Computed values

## HgCdBeSe3 [#156]
PBEsol results
remark: without LO-TO splitting
highest-frequency Γ mode without LO–TO splitting: 518 cm^-1

## PdNi2Zn [P4/mmm]
PET-OMat-S (machine-learned potential) results
modulus of rigidity (Hill average): 48.85 GPa
E_VRH: 133.1 GPa
single-crystal elastic constant C11: 191.3 GPa
single-crystal elastic constant C12: 165.0 GPa
single-crystal elastic constant C13: 136.8 GPa
single-crystal elastic constant C33: 198.0 GPa

## RbIBr6 [R-3m]
HLE16 results
remark: doubtful
average electron effective mass: 0.25 m0

## Al4N2PSb [#38]
PBEsol results
V/N: 16.0 Å³/atom

## C24H20ClNO2Se2 [P-1]
HSE06+D3(BJ) results
calculated minimum direct band gap: 1.561 eV

## Mg2PbSe2Te [#156]
PBEsol results
V/N: 24.6 Å³/atom

## Fe2MoB4 [#71], -2% (001) biaxial strain
MACE-MPA-0 (machine-learned potential) results
V/N: 8.0 Å³/atom
lab value: unstrained Fe2MoB4 (Immm): volume = 8.47 Å³/atom (diffraction)

## Hf2RuPdP2 [Cm]
MACE-MPA-0 (machine-learned potential) results
V/N: 17.8 Å³/atom

## FeB4 [#58], (001) in-plane biaxial strain of +3%, no out-of-plane cell relaxation
r2SCAN results
near-Fermi-level density of states (DOS, window half-width ≈ 0.2 eV): 0.383 states/eV per atom
E_strained − E_unstrained: 29.11 meV per atom
half-trace of the in-plane stress tensor (compression negative): 20.67 GPa

## Al4N3P [Amm2]
PET-OMat-S (machine-learned potential) results
bulk elastic modulus: 140 GPa

## GaCu4Y [#65]
PBEsol results
unit-cell edge length a: 5.004 Å
length of lattice vector b: 8.647 Å
unit cell dimension c: 4.089 Å
D_calc: 7.747 g/cc
mean nearest-neighbor separation: 2.557 Å

## La2Sb [I4/mmm]
PBEsol results
E_form: -0.93 eV per atom
lab value: formation enthalpy = -293.8 kJ/mol (300 K, direct-reaction isoperibol calorimetry)